First-principles data

| compound | symmetry | system | theory | remark | result | measured |
|---|---|---|---|---|---|---|
| tetragonal GeSc2Se2Te2 | I-4m2, #119 | (001)-plane biaxial strain: -2% | PBEsol | - | V/N 24.2 A^3/atom | - |
| AlAsO4 | I-4 | - | PBEsol | - | V/N 16.5 A^3/atom | AlAsO4 (P3121): volume = 13.63 Å³/atom (293 K, diffraction) |
| monoclinic Mo4S7Se | Cm, #8 | - | PET-OMAD-S+D3(BJ) (machine-learned potential) | - | softest optical mode frequency at q = 0 (negative if unstable) 38.76 1/cm | - |
| monoclinic Nb2V2CN3 | Cm, #8 | uniaxially strained by -2% along [001] | PBE | - | V/N 10.0 A^3/atom | - |
| trigonal Cd2HgZnS4 | P3m1, #156 | (0001)-plane biaxial strain: +0.8% | PET-OMAD-S (machine-learned potential) | - | V/N 23.7 A^3/atom | - |
| Ga3Al2N5 | R3m | +1.5% biaxial strain in the (0001) plane | PET-OMat-S (machine-learned potential) | - | V/N 11.6 A^3/atom | - |
| Sn3PtS8 | R-3m | - | PBE | - | CBM effective mass 0.53 m_e | - |
| trigonal InGaAl4As6 | P3m1, #156 | - | PBE0@PBE | - | calculated band gap 2.09 eV | - |
| monoclinic In3Ga2AlP6 | C2, #5 | - | AM05 | doubtful: it includes the strain energy of another functional's geometry | formation energy from the elements -0.31 eV atom⁻¹ | - |
| cubic PbSrTi2O6 | Fm-3m, #225 | - | revPBE | - | CBM effective mass 0.62 m_e | - |
| rhombohedral CdZnSi2S6 | R3, #146 | - | PBEsol | - | unit-cell edge length a 6.002 angstrom; lattice parameter c 17.72 angstrom; density 3.843 g/cm3; mean NN distance 2.280 angstrom; shortest Cd nearest-neighbour distance 2.536 angstrom; maximum distance from Cd to its first-shell neighbors 2.536 angstrom | - |
| BiSbTe3 | - | 2D form, in-plane strain: -1%, biaxial | PBEsol | - | mean NN distance 3.030 angstrom; thickness between the outermost atoms 7.509 angstrom; shortest Bi nearest-neighbour distance 3.027 angstrom; maximum distance from Bi to its first-shell neighbors 3.218 angstrom | - |
| Lu3ZrSe4 | Pm-3m | - | r2SCAN | - | V/N 21.7 A^3/atom | - |
| monoclinic HfZrO4 | P2_1/c, #14 | (001)-plane biaxial strain: +1.5% | PBEsol | - | V/N 12.8 A^3/atom | - |
| WMoSe4 | P-6m2 | +1.2% biaxial strain in the (0001) plane | PET-OMAD-S+D3(BJ) (machine-learned potential) | without LO-TO splitting | top zone-centre optical mode 352 1/cm | - |
| monoclinic SnGeSi4N8 | Pm, #6 | - | GFN1-xTB (tight binding) | - | speed of sound (shear waves, polycrystal) 3.972 km s⁻¹; Debye temperature derived from elastic moduli 582.7 K | - |
| orthorhombic Y2GaSn2As | Amm2, #38 | uniaxially strained by -2.4% along [100] | PBE | - | near-Fermi-level density of states (DOS, window half-width ≈ 0.2 eV) 0.372 states/eV per atom; σ (uniaxial, tension positive) -2.858 GPa | - |
| B2 ZrRu | - | at p = 8 GPa | r2SCAN | - | V/N 16.7 A^3/atom | ZrRu (Pm-3m) at ambient pressure: volume = 17.21 Å³/atom (diffraction) |
| MoReS4 | P-6m2 | - | rev-vdW-DF2 | - | formation energy from the elements -0.71 eV atom⁻¹ | - |
| monoclinic WAsI | Pm, #6 | - | r2SCAN+D3(BJ) | - | unit-cell edge length a 6.242 angstrom; unit-cell parameter b 3.429 angstrom; lattice parameter c 13.21 angstrom; density 9.064 g/cm3; mean NN distance 2.635 angstrom; angle between the a and c axes of the conventional cell 90.78 degrees | - |
| Au2O3Cl | R-3m | - | PBEsol | - | V/N 16.1 A^3/atom | - |
| YBa2Cu3O7 | Pmmm | -4.5% biaxial strain in the (010) plane | SevenNet-0 (machine-learned potential) | - | V/N 13.0 A^3/atom | unstrained YBa2Cu3O7 (Pmmm): volume = 13.33 Å³/atom (diffraction) |
| Be2C | Fm-3m | -1.5% uniaxial strain along [111] | r2SCAN | - | CBM effective mass 0.29 m_e | - |
| monoclinic HfZrSn2O8 | P2, #3 | - | PBEsol | - | CBM effective mass 0.40 m_e | - |